BaCu2O2 (I41/amd) was studied in MS0, where its theoretical largest energy gap near the Fermi level equals 1.584 eV and its theoretical HOMO-LUMO energy gap ΔE<sub>HL</sub> equals 1.584 eV. Within hybrid DFT (HSE06), the neutral point defect V<sub>In</sub> (next to 4 P) in In<sub>2</sub>Ga<sub>6</sub>P<sub>7</sub>As (#8) (supercell size: 32 atoms) is found to have a theoretical largest energy gap near the Fermi level of 1.501 eV and a theoretical HOMO-LUMO energy gap ΔE<sub>HL</sub> of 0.000 eV. The point defect Sn<sub>In</sub> (site 1 of 2) in ScInO<sub>3</sub> (#146) (site fraction 1/8) was studied in hybrid DFT (HSE06), where its theoretical largest energy gap near the Fermi level equals 4.191 eV and its theoretical HOMO-LUMO energy gap ΔE<sub>HL</sub> equals 0.000 eV. In experiments on BeTe (F-43m), the band gap is 2.8 eV. Within PBEsol+D3(BJ), zinc blende beryllium telluride is found to have a theoretical largest energy gap near the Fermi level of 2.952 eV and a theoretical HOMO-LUMO energy gap ΔE<sub>HL</sub> of 2.952 eV. Within DD-r²SCANH, Bi substituting for Te in Cs2TeO3 (P3) (1 in 6) (remark: doubtful) is found to have a theoretical largest energy gap near the Fermi level of 3.407 eV. A neutral Zn vacancy (site 4 of 4) in HgZn2Te3 (Pm) (24-atom cell) was studied in hybrid DFT (HSE06), where its theoretical largest energy gap near the Fermi level equals 1.181 eV and its theoretical HOMO-LUMO energy gap ΔE<sub>HL</sub> equals 0.000 eV. Within PBE0, the point defect S<sub>Cl</sub> in VH<sub>4</sub>O<sub>2</sub>Cl<sub>2</sub> (#12) (site fraction 1/10) (remark: not the ground state; doubtful) is found to have a theoretical largest energy gap near the Fermi level of 2.016 eV. Experiment gives PbSnO3 (Fd-3m) a band gap of 2.8 eV (powder, UV-vis diffuse reflectance). Within PBEsol0, PbSnO<sub>3</sub> (lead metastannate) (#15) is found to have a theoretical largest energy gap near the Fermi level of 3.451 eV and a theoretical HOMO-LUMO energy gap ΔE<sub>HL</sub> of 3.451 eV. Within DFT (r2SCAN), the point defect Te<sub>P</sub> in GaAlPAs (#156) (site fraction 1/9) is found to have a theoretical largest energy gap near the Fermi level of 1.394 eV and a theoretical HOMO-LUMO energy gap ΔE<sub>HL</sub> of 0.000 eV. Within hybrid DFT (HSE06), Al<sub>8</sub>PAs<sub>3</sub>Sb<sub>4</sub> (#6) is found to have a theoretical largest energy gap near the Fermi level of 1.274 eV and a theoretical HOMO-LUMO energy gap ΔE<sub>HL</sub> of 1.274 eV. Within hybrid DFT (HSE06), a neutral Cu-on-S antisite in Cs2Cu2SSe (Amm2) (36-atom cell) is found to have a theoretical largest energy gap near the Fermi level of 1.350 eV, a theoretical HOMO-LUMO energy gap ΔE<sub>HL</sub> of 0.995 eV, a M<sub>tot</sub> per cell of 1 Bohr magnetons and a maximum site-projected spin moment of 0.104 Bohr magnetons. Within DFT-LDA, BaCuPS<sub>4</sub> (#82) is found to have a theoretical largest energy gap near the Fermi level of 1.912 eV and a theoretical HOMO-LUMO energy gap ΔE<sub>HL</sub> of 1.912 eV. The point defect Cd<sub>Si</sub> in pyrite-type SiN<sub>2</sub> (site fraction 1/16) was studied in hybrid DFT (HSE06), where its theoretical largest energy gap near the Fermi level equals 4.699 eV, its theoretical HOMO-LUMO energy gap ΔE<sub>HL</sub> equals 1.028 eV, its M<sub>tot</sub> per cell equals 2 Bohr magnetons and its maximum site-projected spin moment equals 0.258 Bohr magnetons. The neutral point defect V<sub>S</sub> (site 8 of 9) in a sheet of W<sub>2</sub>Mo<sub>3</sub>S<sub>9</sub>Se (supercell size: 30 atoms) was studied in HISS, where its theoretical largest energy gap near the Fermi level equals 1.550 eV and its theoretical HOMO-LUMO energy gap ΔE<sub>HL</sub> equals 1.550 eV. Experimentally, undoped MgGeP2 (sphalerite, F-43m) has a band gap of 2.0 eV. The point defect Mn<sub>Mg</sub> in MgGeP<sub>2</sub> (magnesium germanium phosphide) (#122) (site fraction 1/8) was studied in hybrid DFT (HSE06), where its theoretical largest energy gap near the Fermi level equals 1.876 eV, its theoretical HOMO-LUMO energy gap ΔE<sub>HL</sub> equals 1.876 eV, its M<sub>tot</sub> per cell equals 5 Bohr magnetons and its maximum site-projected spin moment equals 4.376 Bohr magnetons. Sr4Sn2PO7 (Cm) (middle pair) was studied in hybrid DFT (HSE06), where its theoretical largest energy gap near the Fermi level equals 1.337 eV and its theoretical HOMO-LUMO energy gap ΔE<sub>HL</sub> equals 1.337 eV.